Simulation summary

DFT (PBEsol) run on tetragonal K3BrI2 [P4/mmm] finished: bulk modulus = 16 GPa
DFT (PBEsol) run on rhombohedral PbZnSeTe [R3m] finished: volume = 25.4 A^3/atom
LAK run on body-centered cubic Nb, external pressure of 8 GPa finished: volume = 18.5 A^3/atom; vs measured: Nb (Im-3m) at ambient pressure: volume 18.56 Å³/atom (diffraction)
DFT (PBE) run on cubic Zr3Fe3B [Fd-3m] finished: computed gap between occupied and unoccupied bands at the sampled k-points (may overestimate the band gap, reported as 0 below 0.1 eV) = 0.00 eV
PET-OMat-S (machine-learned potential) run on tetragonal Sn2Al [I4/mmm] finished: formation energy per atom = 0.12 eV/atom
DFT (PBE) run on tetragonal ordered Zr0.25Ti0.75O2 [P-4m2], +3% [001] uniaxial strain finished: volume = 12.5 A^3/atom
Stillinger-Weber (force field) run on trigonal ordered CdSe0.625Te0.375 [P3m1], under biaxial strain of -1% in the (0001) plane finished: strain energy Es = 1.823 meV atom⁻¹, average of the two in-plane principal stresses (tension taken as positive) = -0.971 GPa
SevenNet-l3i5 (machine-learned potential) run on tetragonal CaZn2Ga2 [P4/nmm] finished: bulk modulus = 58 GPa